Calculated properties

SevenNet-0 (machine-learned potential) gives rhombohedral Cd₂ScBiO₆ in R3 a Voigt–Reuss–Hill shear modulus of 52.37 GPa, a Hill-averaged Young's modulus of 138.8 GPa, an elastic constant C11 of 225.9 GPa, an elastic constant C12 of 121.1 GPa, an elastic constant C13 of 92.29 GPa and an elastic constant C33 of 157.6 GPa.

MS1 predicts that tetragonal La₂Ni₄CoSi₃ in P4̄m2 has a net spin moment of 0.2 μB/atom.

r2SCAN meta-GGA gives monoclinic W₅Mo in C2/m (+3.6% biaxial strain in the (100) plane) a distance from Mo to its farthest first-shell neighbor of 2.792 Å and an out-of-plane strain normal to (100) of -2.281 %.

DFT (PBEsol) predicts that TaNb2Cr2N5 in Imm2 (at 5 GPa) has a volume of 10 Å³/atom.

PET-OMat-S (machine-learned potential) predicts that TaCrNi6 in Pmm2 has a B_0 of 207 GPa.

r2SCAN+SOC gives cubic ZrRuFeAl in F4̄3m a net spin moment of 0.2 μB/atom.

MACE-MPA-0 (machine-learned potential) predicts that cubic Bi₂Pb₂O₇ in Fd3̄m (remark: without LO-TO splitting) has a highest phonon wavenumber at q = 0 (without LO–TO splitting) of 598 cm-1.

MACE-MPA-0 (machine-learned potential) gives tetragonal MgCd₂HgS₄ in I4̄2m a Voigt–Reuss–Hill shear modulus of 15.60 GPa, a Hill-averaged Young's modulus of 42.44 GPa, an elastic constant C11 of 60.10 GPa, an elastic constant C12 of 45.29 GPa, an elastic constant C13 of 45.57 GPa and an elastic constant C33 of 62.03 GPa.

PBEsol+D3(BJ)+U+SOC predicts that tetragonal Cs₂Ca₂AsSb in P4mm (on the lattice of Cs2Sr2AsSb) has a theoretical energy gap of 1.1 eV.

Hartree-Fock predicts that tetragonal K₄WO₅ in I4 (+1% biaxial strain in the (110) plane) has a volume of 19 Å³/atom.

TPSS gives orthorhombic Ca₂HfZr₃Ir₄ in C222 (remark: doubtful: it includes the strain energy of another functional's geometry) an E_f of -0.6 eV per atom.

DFT (PBEsol) gives InCuGeS3 in Ama2 a volume of 19 Å³/atom.

DFT (PBEsol) predicts that Al3NO7 in R3m has an E_f of -2.1 eV per atom.

HSE06 hybrid DFT predicts that tetragonal Tl₄CdHgSi₂Te₈ in P4̄2m (remark: doubtful: it includes the strain energy of another functional's geometry) has an E_f of -0.3 eV per atom.

MACE-MPA-0 (machine-learned potential) predicts that trigonal GaAl₃N₂P₂ in P3m1 (-0.75% biaxial strain in the (11-20) plane) has a strain energy per atom of 1.006 meV/atom and a mean in-plane stress σ_∥ (positive = tensile) of -1.386 GPa.

r2SCAN+rVV10 gives B7N2P2As3 in Cm a volume of 11 Å³/atom.

HSE06 hybrid DFT gives rhombohedral NaScTe₂ in R3̄m a theoretical energy gap of 1.4 eV. Measurements on it find a band gap of 1.2 eV (powder, optical absorption).

PBEsol+D3(BJ) gives tetragonal ordered Mg₀.₄Hg₀.₆S in I4̄m2 (remark: doubtful: it relaxed to a cell whose proportions differ from the given one's by over 8%) an E_f of -0.9 eV per atom.

HSEsol+SOC predicts that C2H6Hg2O6S2 in C2/c has a theoretical min. direct gap of 4.292 eV and an orientationally averaged effective hole mass (harmonic average) of 1.093 mₑ.

r2SCAN meta-GGA predicts that rhombohedral MgSn₂P₂ in R3̄m has a volume of 22 Å³/atom.

B1WC gives La6MoO12 in R-3 a theoretical min. direct gap of 3.921 eV.

PET-MAD-S 1.6 (machine-learned potential) gives orthorhombic Sr₂PdGa₃ in Fmmm a B_0 of 49 GPa.

r2SCAN meta-GGA predicts that orthorhombic Cu₄InGaAl₂S₈ in Amm2 (-1% uniaxial strain along [100]) has an orientationally averaged effective hole mass (harmonic average) of 0.570 mₑ, a strain energy per atom of 0.647 meV/atom and an axial stress under uniaxial loading (tensile positive) of -1.019 GPa.

rVV10 predicts that triclinic C₂₈H₂₆N₄S₄ in P1̄ (at 1.5 GPa) (remark: doubtful: the cell isn't fully relaxed; without LO-TO splitting) has a highest phonon wavenumber at q = 0 (without LO–TO splitting) of 3034 cm-1.

RPA@r2SCAN predicts that B2 VRu in Pm3̄m (started as P4/mmm) has an E_f of -0.3 eV per atom.

DFT (PBEsol) predicts that monoclinic La₆As₂P₃Te in C2/m has an E_f of -1.6 eV per atom.

PET-OMAD-S+D3(BJ) (machine-learned potential) gives hexagonal ordered Ga₀.₅Al₀.₅S in P6̄m2 (remark: without LO-TO splitting) a highest phonon wavenumber at q = 0 (without LO–TO splitting) of 502 cm-1.

HSE06 hybrid DFT gives MgAl10O16 in R3m (-0.8% uniaxial strain along [1-100]) a volume of 9 Å³/atom.

r2SCAN+D3(BJ) gives orthorhombic C₆H₁₅Cl₃CuN₂O in Pna2₁ (at 0.5 GPa) a volume of 9 Å³/atom. When C6H15Cl3CuN2O (Pna21) at ambient pressure is measured, the volume is 9.76 Å³/atom (93 K, diffraction).

TPSS gives trigonal GeIn₄STe₆ in P3̄m1 (remark: doubtful: it includes the strain energy of another functional's geometry) an E_f of -0.2 eV per atom.

DFT-LDA predicts that tetragonal Li₂CN₂ in I4/mmm (+1% biaxial strain in the (001) plane, other dimensions held) has a theoretical min. direct gap of 3.406 eV.

GW (G0W0@r2SCAN) predicts that orthorhombic Rb₄Mg₂SnSi in Amm2 has a theoretical energy gap of 0.6 eV.